Calculated properties

[HSE06] Sr5Cd3Sb3F7 (P3): computed smallest direct gap = 1.18 eV, computed band gap with SOC = 0.96 eV
[HSE06] N (nitrogen) (P42/mnm, No. 136): computed smallest direct gap = 9.34 eV [experiment: N2 (Pa-3): optical gap = 8.5 eV (film, 6 K, VUV absorption)]
[HSE06] Ca2HfO6Sn (P21/c, No. 14): computed smallest direct gap = 6.20 eV, computed band gap with SOC = 6.10 eV
[r2SCAN] Cs3Nb2O8Sc (P-3m1, No. 164): computed smallest direct gap = 4.72 eV
[r2SCAN] cubic antiperovskite Ca3OSn: computed smallest direct gap = 0.14 eV
[HSE06] beta-NaFeO2-type magnesium silicon nitride: computed smallest direct gap = 6.01 eV [experiment: MgSiN2 (Pna21): smallest direct gap = 6.35 eV (film, optical transmittance)]
[HSE06] cristobalite silica (P41212, No. 92): computed smallest direct gap = 7.50 eV [experiment: SiO2 (P42/mnm): optical gap = 8.75 eV (single crystal, 290 K, optical absorption threshold)]
[HSE06] orthorhombic calcium metaplumbate: computed smallest direct gap = 1.71 eV
[HSE06] Al2C4OSi3 (Cmc21, No. 36): computed smallest direct gap = 3.63 eV
[HSE06] Zn2SnO4 (zinc orthostannate) (P4122, No. 91): computed smallest direct gap = 3.26 eV
[r²SCANh] Ge8K2Rb2Si (I4mm, No. 107): computed smallest direct gap = 1.92 eV, density = 3.44 g/cc, E_hull (compound itself excluded from the hull) = 63 meV per atom
[HSE06] BeZnGe2As4 (I-4): computed smallest direct gap = 1.59 eV